First-principles data

Cu₅Zn₄Ga (#123) by PET-OMAD-S (machine-learned potential) => elastic constant C11 115.4 GPa, elastic constant C12 124.7 GPa, elastic constant C13 115.1 GPa, elastic constant C33 134.2 GPa, elastic constant C44 77.38 GPa
SbGaH₆ (#225) by MVS => density of states within about 0.2 eV of the Fermi level 0.110 states/eV per atom
MgCdZn2O4 (R3m) by LDA+U => hole mass (harmonic mean over directions) 0.758 m_e
Fe₂GaC (#194) by SCAN (remark: not the ground state) => net magnetic moment 0.8 μB per atom
PtZn₂Ge (#194), -3% (0001) biaxial strain by PET-OMat-S (machine-learned potential) => volume 16 Å³ per atom
copper aluminate spinel by r2SCAN (remark: doubtful: the cells may be in different spin or electronic states, so their differences needn't come from the stated change) => density of states within about 0.4 eV of the Fermi level 0.425 states/eV per atom, spin polarisation near the Fermi level -96.75 %, largest spin moment on one atom 0.668 μB
Sn2Ta2O7 (C2/m), +3% biaxial strain in the (001) plane by PBEsol => hole mass (harmonic mean over directions) 0.962 m_e, energy relative to the unstrained cell 11.71 meV/atom, mean in-plane stress, positive in tension 4.552 GPa
NbRh2Co (P4/mmm) by HSE06 => volume 13 Å³ per atom
Au₂CdZn (#123) by PBEsol => density of states within about 0.2 eV of the Fermi level 0.241 states/eV per atom, mean Fermi velocity 11.71 10⁵ m/s
L12 LaSn3 (Pm-3m) by LDA => volume 26 Å³ per atom [experiment: volume = 27.17 Å³/atom (diffraction)]
Zr₂Ti₂C₃N (#166) by r2SCAN => lattice constant a 3.190 Å, lattice constant c 31.24 Å, density 5.939 g/cm³, mean distance to the nearest neighbour 2.226 Å
Mn4CoPdNi2 (Cmmm), at 10 GPa by PBEsol => density of states within about 0.2 eV of the Fermi level 1.505 states/eV per atom, spin polarisation near the Fermi level 8.11 %, largest spin moment on one atom 0.147 μB
Hf₃Rh₂CoAl₃ (#189) by SevenNet-0 (machine-learned potential) (remark: doubtful: it relaxed to a cell whose proportions differ from the given one's by over 8%; without LO-TO splitting) => highest zone-center phonon frequency 269 cm⁻¹
Zr2CoAs2 (P63/mmc) by MS-PBEl => formation energy -1.0 eV per atom
LaFeO3 (Imma) by r2SCAN => lattice constant a 5.538 Å, lattice constant b 7.870 Å, lattice constant c 5.607 Å, density 6.598 g/cm³, mean distance to the nearest neighbour 2.082 Å, shortest distance from La to its first shell of neighbours 2.370 Å [experiment: LaFeO3 (orthorhombic perovskite, Pbnm setting, Pnma): density = 6.656 g/cm³ (X-ray density)]
CsNaOsO₄ (#82), uniaxially strained by +2% along [001], zero transverse strain by r2SCAN => energy relative to the unstrained cell 0.399 meV/atom, uniaxial stress, positive in tension 0.475 GPa